Q: What does DFT (LDA) give for Al2Cu4Pt [R3m] (+1.6% uniaxial deformation along [0001])?
A: The average DOS within approximately ±0.2 eV of the Fermi level is 0.336 states/eV per atom.

Task: estimate the SCAN result for Hf2NbCN2 [I4mm].
Answer: average DOS within approximately ±0.2 eV of the Fermi level 0.283 states/eV per atom

Q: What does DFT (LDA) give for NbTaK2Se6 [P4/mmm]?
A: The average DOS within approximately ±0.2 eV of the Fermi level is 0.441 states/eV per atom, the polycrystalline shear modulus in the Voigt-Reuss-Hill approximation is 31.92 GPa, the aggregate Young's modulus Y (VRH) is 83.98 GPa, the elastic tensor component C11 is 148.9 GPa, the elastic tensor component C12 is 39.31 GPa and the elastic tensor component C13 is 39.46 GPa.

Task: estimate the LDA (VWN)+SOC result for TiNbSi2 [P4/mmm].
Answer: average DOS within approximately ±0.2 eV of the Fermi level 0.637 states/eV per atom and ⟨vF⟩ 3.661 10⁵ m/s

Q: What does rev-vdW-DF2 give for WTaSTe3 [P3m1] (at 6 GPa)?
A: The average DOS within approximately ±0.2 eV of the Fermi level is 0.841 states/eV per atom.

Q: What does DFT-PBE give for L12 Ni3Pt (same cell size and shape as MnNi3)?
A: The average DOS within approximately ±0.2 eV of the Fermi level is 1.577 states/eV per atom, the spin polarization P close to the Fermi level is -61.38 %, the polycrystalline shear modulus in the Voigt-Reuss-Hill approximation is 114.7 GPa, the aggregate Young's modulus Y (VRH) is 304.2 GPa, the elastic tensor component C11 is 380.9 GPa and the elastic tensor component C12 is 245.8 GPa.

Q: What does LAK give for Nb3TaC2N2 [Pmm2] ((001) plane strained biaxially by +0.5%)?
A: The average DOS within approximately ±0.2 eV of the Fermi level is 0.542 states/eV per atom.

Task: estimate the DFT-PBE result for CoPd5GeSi2 [Amm2].
Answer: average DOS within approximately ±0.2 eV of the Fermi level 0.460 states/eV per atom

Task: estimate the PBE+D3(BJ) result for HfTe2 [P-3m1].
Answer: average DOS within approximately ±0.2 eV of the Fermi level 0.295 states/eV per atom, ⟨vF⟩ 5.130 10⁵ m/s, orientationally averaged unscreened plasma frequency 2.889 eV, intraband plasma energy for polarisation parallel to the c axis 1.889 eV, direction-averaged ρλ 32.93 10⁻¹⁶ Ω m² and ρλ perpendicular to the c-axis 25.58 10⁻¹⁶ Ω m²

Q: What does DFT-PBE give for C15b Ni5Hf (+4.5% shear deformation between [110] and [001]) (remark: doubtful: the k-mesh, or the interpolation on it, may be too coarse)?
A: The average DOS within approximately ±0.2 eV of the Fermi level is 1.081 states/eV per atom.

Q: What does AM05 give for Ac3Ge [P63/mmc] (on the lattice of Ac3Si) (remark: doubtful)?
A: The average DOS within approximately ±0.2 eV of the Fermi level is 1.073 states/eV per atom.

Task: estimate the LAK result for TaTiSi4 [F222] (uniaxial [100] strain of +4.5%, laterally clamped).
Answer: average DOS within approximately ±0.2 eV of the Fermi level 0.243 states/eV per atom

Task: estimate the DFT-PBE result for L11 PtCo [R-3m].
Answer: average DOS within approximately ±0.2 eV of the Fermi level 1.000 states/eV per atom, ⟨vF⟩ 4.066 10⁵ m/s, spin polarization P close to the Fermi level -64.18 % and maximum local spin moment 1.884 Bohr magnetons
Experimentally, PtCo (P4/mmm) has an ordered moment of 1.7 μB (for Co, on a powder).

Q: What does DFT (r2SCAN) give for TiVCN [R3m] (+2.4% uniaxial deformation along [0001])?
A: The average DOS within approximately ±0.2 eV of the Fermi level is 0.414 states/eV per atom, the ⟨vF⟩ is 4.222 10⁵ m/s, the ΔE vs. the undeformed cell is 7.827 meV per atom and the σ (uniaxial, tension positive) is 11.97 GPa.

Q: What does DFT (r2SCAN) give for β-ZnNi [Pm-3m] (-3.6% uniaxial deformation along [001])?
A: The average DOS within approximately ±0.2 eV of the Fermi level is 0.467 states/eV per atom, the ⟨vF⟩ is 5.607 10⁵ m/s and the σ (uniaxial, tension positive) is -0.288 GPa.

Q: What does WC give for Hf2NbN3 [Immm]?
A: The average DOS within approximately ±0.2 eV of the Fermi level is 0.311 states/eV per atom.

Q: What does DFT (r2SCAN) give for GaZn5 [P-6m2] (-4.5% uniaxial deformation along [1-100]) (remark: doubtful: the k-mesh, or the interpolation on it, may be too coarse)?
A: The average DOS within approximately ±0.2 eV of the Fermi level is 0.232 states/eV per atom.

Q: What does rSCAN give for GaHgLa [P-6m2]?
A: The average DOS within approximately ±0.2 eV of the Fermi level is 0.698 states/eV per atom and the ⟨vF⟩ is 4.400 10⁵ m/s.

Task: estimate the DFT (r2SCAN) result for Ni2PtCoSi4 [Pm] ((001) plane strained biaxially by -1%).
Answer: average DOS within approximately ±0.2 eV of the Fermi level 0.281 states/eV per atom, ΔE vs. the undeformed cell 2.848 meV per atom and direction-averaged in-plane stress σip (positive for tension) -3.615 GPa

Task: estimate the vdW-DF-cx result for RbSr3AsSe2 [P4/mmm] (-2% biaxial strain in the (001) plane).
Answer: average DOS within approximately ±0.2 eV of the Fermi level 0.192 states/eV per atom, ΔE vs. the undeformed cell 7.844 meV per atom and direction-averaged in-plane stress σip (positive for tension) -1.891 GPa

Q: What does DFT-PBEsol give for Ag4Te3 [R-3m]?
A: The average DOS within approximately ±0.2 eV of the Fermi level is 0.544 states/eV per atom.

Q: What does DFT-PBE give for a 2D sheet of WTe2 (strained +1.5% along both in-plane axes)?
A: The average DOS within approximately ±0.2 eV of the Fermi level is 0.142 states/eV per atom, the ΔE vs. the undeformed cell is 6.469 meV per atom and the average in-plane stress (tensile positive) is 1.784 N/m.

Q: What does rSCAN give for MoWSi4 [Cmmm] ((100) plane strained biaxially by -3%)?
A: The average DOS within approximately ±0.2 eV of the Fermi level is 0.064 states/eV per atom.

Task: estimate the PW91 result for L10 InMg ((110) plane strained biaxially by +2%).
Answer: average DOS within approximately ±0.2 eV of the Fermi level 0.431 states/eV per atom and ⟨vF⟩ 12.31 10⁵ m/s